Calculated properties

When rhombohedral Li₂SbBiO₆ [R3] is calculated with DFT (PBE) (remark: doubtful: it includes the strain energy of another functional's geometry), the energy of formation is -1.4 eV per atom.
We ran r2SCAN meta-GGA on tetragonal MnCoNi₆ [P4/mmm] (remark: doubtful: it includes the strain energy of another functional's geometry) and found that its energy of formation is -0.1 eV per atom.
When CuGaZn [Pmmm] is calculated with DFT (PBEsol), the energy of formation is 0.0 eV per atom.
We ran DFT (PBEsol) on tetragonal Ba₂PbTi₃O₉ [P4/mmm] and found that its energy of formation is -2.9 eV per atom.
When CuVS2 [P-3m1] is calculated with PET-OMat-S (machine-learned potential) (remark: not the ground state), the energy of formation is -0.5 eV per atom.
As measured, SiO2 (P41212) has a formation enthalpy of -909 kJ/mol (α-cristobalite, 298 K). We ran SevenNet-0 (machine-learned potential) on low cristobalite (SiO₂) and found that its energy of formation is -2.8 eV per atom.
Measurements on Cr3Si (Pm-3n) find a formation enthalpy of -30 kcal/mol (298 K). We ran DFT (PBE) on Cr3Si [Pm-3n] and found that its energy of formation is -0.3 eV per atom.
Experiment gives TiO (Fm-3m) a formation enthalpy of -518.4 kJ/mol (298 K, nonstoichiometric compound). When hexagonal TiO [P6₃/mmc] is calculated with DFT (PBE) (remark: doubtful: it includes the strain energy of another functional's geometry), the energy of formation is -2.6 eV per atom.
We ran DFT (PBE) on rhombohedral ZnFeC₂O₆ [R3̄] and found that its energy of formation is -1.3 eV per atom.
When trigonal Al₅GaP₆ [P31m] is calculated with PET-MAD-S 1.6 (machine-learned potential), the energy of formation is -0.7 eV per atom.
When monoclinic Cu₃Sn₂Sb₂ [Cm] is calculated with PET-OMat-S (machine-learned potential), the energy of formation is 0.0 eV per atom.
When orthorhombic CaPbTi₂O₆ [Pmm2] is calculated with DFT (PBEsol) (remark: doubtful: it includes the strain energy of another functional's geometry), the energy of formation is -2.8 eV per atom.
When PbTiN2 [P3m1] is calculated with PBE+D3(BJ), the energy of formation is -0.5 eV per atom.
When trigonal Mg₃S₂Se [P3m1] is calculated with DFT (PBE), the energy of formation is -1.4 eV per atom.
We ran DFT (PBE) on hexagonal CrPI [P6̄m2] (remark: doubtful: it includes the strain energy of another functional's geometry) and found that its energy of formation is 0.0 eV per atom.
When orthorhombic GeBi₂SeTe₃ [Imm2] is calculated with TPSS (remark: doubtful: it includes the strain energy of another functional's geometry), the energy of formation is -0.1 eV per atom.
We ran PBE+D3(BJ) on Re2SSe2Te [P3m1] and found that its energy of formation is -0.1 eV per atom.
We ran r2SCAN meta-GGA on rhombohedral MgZnO₂ [R3̄m] and found that its energy of formation is -2.3 eV per atom.
We ran AM05 on rhombohedral TaNbMoP₃ [R3] (remark: doubtful: it includes the strain energy of another functional's geometry) and found that its energy of formation is -0.9 eV per atom.
Experimentally, Ag3Sb (Pmm2) has a formation enthalpy of 0.841 kJ/mol (298.15 K, solid-state galvanic cell). We ran DFT (PBEsol) on dyscrasite (Ag₃Sb) [Pmm2] and found that its energy of formation is 0.1 eV per atom.
When In3Al2As5 [R3m] is calculated with PET-OMat-S (machine-learned potential), the energy of formation is -0.3 eV per atom.
When tetragonal MoVN₂ [P4/mmm] is calculated with DFT-LDA (remark: doubtful: it includes the strain energy of another functional's geometry), the energy of formation is -1.2 eV per atom.
When Bi3Ta3Te4Se2 [P3m1] is calculated with PBE+D3(BJ), the energy of formation is -0.1 eV per atom.
We ran DFT (PBEsol) on orthorhombic FeRhPdAl [Pmmm] (remark: not the ground state) and found that its energy of formation is -0.5 eV per atom.